Calculated properties

compound; symmetry; system; method; remark; work function [eV]; experimental value
barium gold lead oxide (BaAu2PbO4); C2/m, no. 12; (010) face, 5.7 Å thick film; DFT-PBE; -; 4.61; -
titanium tungsten silicide (Ti2WSi6); C222, no. 21; (001) face, 12.9 Å thick film; DFT-PBEsol; -; 3.80; -
Pd-Ni compound PdNi; R-3m, no. 166; (11-20) face, 5.4 Å thick film; DFT-PBE; -; 4.68; -
calcium iron phosphide (CaFe2P2); I4/mmm, no. 139; (100) face, 7.6 Å thick film; DFT-r2SCAN; doubtful; 3.86; -
graphite (C); P6_3/mmc, no. 194; two-dimensional crystal, layer count 4; DFT (LDA); doubtful; 4.53; C (P63/mmc): work function 4.8 eV (film, 7 layers, Kelvin probe force microscopy in ultra-high vacuum)
tungsten sulfide (WS2); -; vanadium on the tungsten site in a sheet, 25% V-doped; MS2; -; 5.86; -
iridium oxide (IrO2); Pa-3, no. 205; (110) face, 6.9 Å thick film; DFT-r2SCAN; -; 5.32; -
niobium sulfide (NbS); P-6m2, no. 187; (11-20) face, 9.8 Å thick film; DFT-PBEsol; -; 4.16; -
Ru; -; (10-10)-oriented film, roughly 9 Å in thickness, outermost Ru sites occupied by Pt; DFT-PBEsol; -; 5.50; -
Rb-Fe-Bi compound RbFe2Bi2; I4/mmm, no. 139; (101) face, 3.5 Å thick film; DFT-PBEsol; -; 3.71; -
distorted 1T-NbTe2(010) slab; -; 3.6 Å thick film; rev-vdW-DF2; -; 5.01; -
Au-In-Sn compound Au2In3Sn; R3m, no. 160; (11-20) face, 9.3 Å thick film; DFT-PBE; -; 4.03; -
rubidium ruthenium germanide (RbRu2Ge2); Fddd, no. 70; (010) face, 5.3 Å thick film; optB88-vdW; -; 2.73; -
hafnium zirconium molybdenum carbide (Hf2ZrMoC4); C2/m, no. 12; (010) face, 8.1 Å thick film; DFT-PBEsol; -; 3.26; -
lanthanum copper germanide (LaCu2Ge2); I4/mmm, no. 139; (100) face, 6.3 Å thick film; DFT-PBEsol; -; 4.00; -
Ta2PdS6; C2/m; sheet, 2 layers; DFT-PBEsol; -; 5.64; -